Computed values

1. rock-salt CaTe: PBEsol VRH shear modulus G 25.34 GPa, Hill-averaged Young's modulus 62.91 GPa, single-crystal elastic constant C11 93.94 GPa, single-crystal elastic constant C12 13.86 GPa, single-crystal elastic constant C44 18.49 GPa, Γ-point frequency of the computational cell's topmost phonon branch 172.3 1/cm
2. rhombohedral Ag₃AuSe₂ [#155]: vdW-DF3-opt2 volume 25.2 Å^3/atom; vs measured: Ag3AuSe2 (I4132): volume 20.52 Å³/atom (diffraction)
3. rhombohedral Sc₂InGaN₄ [#160]: r²SCAN (remark: without LO-TO splitting) highest-frequency Γ mode without LO–TO splitting 655 1/cm
4. hexagonal RbZnSb [#187]: HSE06 volumetric mass density 4.391 g/cc, avg. NN distance r_NN 3.053 Å, unit-cell edge length a 4.565 Å, length of lattice vector c 5.710 Å, average Rb-site bond length (12 nearest neighbors) 3.886 Å
5. cubic Mg₂AuIn [#225]: MACE-MPA-0 (machine-learned potential) (remark: without LO-TO splitting) highest-frequency Γ mode without LO–TO splitting 200 1/cm
6. cubic Ta₂CrCo [#225]: GAM compression modulus 212 GPa
7. Nb4Mo3Ir [Pmmm]: PBEsol volume 16.2 Å^3/atom
8. trigonal HgGeS [#156]: optB86b-vdW VRH shear modulus G 6.37 GPa, Hill-averaged Young's modulus 17.47 GPa, single-crystal elastic constant C11 53.34 GPa, single-crystal elastic constant C12 15.25 GPa, single-crystal elastic constant C13 14.36 GPa